First-principles data

Na2Fe5F12 (space group P-1) was studied in r²SCAN+U, where its mean atomic volume equals 13.9 A^3/atom.
KMg$_{2}$As$_{2}$ (space group I4/mmm) was studied in DFT (r2SCAN), where its mean atomic volume equals 24.9 A^3/atom.
Within DFT (r2SCAN), RbAgF$_{4}$ (space group C2/m) is found to have a mean atomic volume of 19.0 A^3/atom.
Within r²SCAN+U, CsCoO$_{2}$ (space group Cc) is found to have a mean atomic volume of 21.5 A^3/atom.
Within DFT (r2SCAN), MoB$_{2}$O$_{6}$ (space group P1) is found to have a mean atomic volume of 12.1 A^3/atom.
CaVSiO5 (space group P21/c) was studied in DFT (r2SCAN), where its mean atomic volume equals 11.3 A^3/atom.
Cs2NiSnBr6 (space group Fm-3m) was studied in r²SCAN+rVV10, where its mean atomic volume equals 32.1 A^3/atom.
Within r²SCAN0, BaClF (space group F$\bar{4}$3m) is found to have a mean atomic volume of 27.0 A^3/atom. In the lab, BaClF (P4/nmm) shows a volume of 23.25 Å³/atom (diffraction).
Within DFT (r2SCAN), TiFe$_{4}$Co$_{5}$ (space group P4/m) is found to have a mean atomic volume of 11.8 A^3/atom.
Within DFT (r2SCAN), Mn$_{4}$PdAu (space group P4/mmm) is found to have a mean atomic volume of 15.2 A^3/atom.
Li$_{2}$NiCu$_{3}$ (space group R$\bar{3}$m) was studied in DFT (r2SCAN), where its mean atomic volume equals 13.0 A^3/atom.
MnPdF$_{6}$ (space group P312) was studied in r²SCAN+U, where its mean atomic volume equals 15.0 A^3/atom.
KI$_{3}$ (space group Pnma) was studied in r²SCAN+rVV10, where its mean atomic volume equals 40.6 A^3/atom.
ZnSn(BO$_{3}$)$_{2}$ (space group R$\bar{3}$) was studied in hybrid DFT (HSE06), where its mean atomic volume equals 9.7 A^3/atom.
Within hybrid DFT (HSE06), LiNO2 (space group Imm2) is found to have a mean atomic volume of 10.4 A^3/atom.
Within DFT (r2SCAN), Rb2HfIrO6 (space group Fm-3m) is found to have a mean atomic volume of 13.2 A^3/atom.